First-principles data

Within LDA (VWN), 3R-MoSe2 ((0001) biaxial strain, ε = +1.5%) is found to have an electron effective mass m* of 0.62 m₀. Experimentally, MoSe2 (1H monolayer, P63/mmc) has an electron mass of 0.8 m_e (monolayer, temperature dependence of Shubnikov-de Haas oscillation amplitude).

Within PBE, SrPbSn2O6 (I-42m) (uniaxially strained by -1.5% along [110]) is found to have an electron effective mass m* of 0.44 m₀.

Within PBE, CdZnIn4O8 (F-43m) (uniaxial [001] strain of +1.5%, laterally clamped) is found to have an electron effective mass m* of 0.15 m₀.

GaAlP2 (Pmn21) (on the lattice of GaAlAs2) was studied in r2SCAN (remark: doubtful: the result may have an error that comes from the set-up or the analysis), where its electron effective mass m* equals 0.20 m₀.